According to MACE-MPA-0 (machine-learned potential), VRhCd2 (Fm-3m) has a B0 of 99 GPa.
According to SevenNet-l3i5 (machine-learned potential), tetragonal Ba2TiVO6 (P4/mmm) has a B0 of 153 GPa.
According to SevenNet-0 (machine-learned potential), VTaGe2Si2 (C2) has a B0 of 161 GPa.
According to optB88-vdW, PbTiO3 (Pm-3m) (on the lattice of PbZrO3) has a B0 of 80 GPa. As measured, unstrained PbTiO3 (P4mm) has a bulk modulus of 81.56 GPa.
According to DFT-LDA, orthorhombic titanium orthosilicate (Cmmm) has a B0 of 276 GPa.
According to PBEsol+D3, trigonal selenium (P3121) has a B0 of 40 GPa. In the lab, Se (phase not stated) shows a bulk modulus of 9.1 GPa (298 K, isothermal).
According to PET-OMat-S+D3(BJ) (machine-learned potential), trigonal ordered Cd0.5Hg0.5S (P3m1) (cell parameters taken from CdHgSe2) has a B0 of 29 GPa.
According to PET-OMat-S (machine-learned potential), monoclinic PdNiGe2 (P21/m) has a B0 of 124 GPa.
According to MACE-MPA-0 (machine-learned potential), hexagonal Ca3ZnO4 (P-6m2) has a B0 of 85 GPa.
According to GGA-PBEsol, Na3LiBr4 (P-43m) has a B0 of 16 GPa.
At the SevenNet-0 (machine-learned potential) level, trigonal CuZnO2 (P3m1) shows a B0 of 126 GPa.
According to PET-OMat-S (machine-learned potential), Mo2VN3 (P-6) has a B0 of 291 GPa.
At the GGA-PBE level, wurtzite indium antimonide (initial space group Cmc21) shows a B0 of 37 GPa. When InSb (F-43m) is measured, the bulk modulus is 46.6 GPa (300 K, from measured elastic constants).
According to WC, FeSi (Pm-3m) has a B0 of 251 GPa. In experiments on it, the bulk modulus is 225 GPa (powder, experimental equation of state to 67 GPa).
According to SevenNet-0 (machine-learned potential), tetragonal Hf2CoCu (P4/mmm) has a B0 of 140 GPa.
At the SevenNet-0 (machine-learned potential) level, monoclinic ordered Hf0.5Ti0.5Se2 (Pc) shows a B0 of 64 GPa.
According to GGA-PBEsol, cubic W3Al (Pm-3n) (cell parameters taken from V3Al) has a B0 of 435 GPa.
According to SevenNet-0 (machine-learned potential), RuCoGeSi (P4mm) has a B0 of 195 GPa.
At the MACE-MPA-0 (machine-learned potential) level, cubic Ba2ZnSeO6 (Fm-3m) shows a B0 of 106 GPa.
At the PBE+D3(BJ) level, In3GaSe3S (P3m1) shows a B0 of 28 GPa.
According to PBE+D3(BJ), trigonal zirconium ditelluride (P-3m1) has a B0 of 34 GPa.
At the PET-OMat-S (machine-learned potential) level, HfZr3Ti2N6 (Cm) shows a B0 of 239 GPa.
At the GGA-PBEsol level, cubic AlNb3 (Fm-3m) shows a B0 of 171 GPa. In experiments on AlNb3 (Pm-3n), the bulk modulus is 177 GPa (powder).
At the DFT-LDA level, orthorhombic Al3BP2As2 (Pmm2) shows a B0 of 92 GPa.
According to DFT-LDA, rhombohedral Y2ScAlN4 (R-3m) has a B0 of 205 GPa.
According to rigid-ion Morse (force field), triclinic Li2Sc2SiGe3O12 (P1) has a B0 of 96 GPa.
According to PET-OMAD-S (machine-learned potential), NaLaSn2O6 (P4/mmm) (at 12 GPa) has a B0 of 207 GPa.
According to GGA-PBE, CsCl-type RhIn (Pm-3m) has a B0 of 149 GPa.
At the rVV10 level, 6H-cadmium iodide (P3m1) shows a B0 of 20 GPa. Measurements on CdI2 (CdI2 type, P-3m1) find a bulk modulus of 18.04 GPa (298 K, isothermal, Hill average from single-crystal constants, Brillouin scattering).
According to PET-OMat-S (machine-learned potential), NbRu2 (Fd-3m) has a B0 of 249 GPa.
According to GGA-PBEsol, orthorhombic ordered InP0.75As0.25 (Amm2) has a B0 of 64 GPa.
At the rigid-ion Morse (force field) level, cubic BaSnO3 (Pm-3m) shows a B0 of 154 GPa. In experiments on it, the bulk modulus is 146 GPa (cubic, ceramic).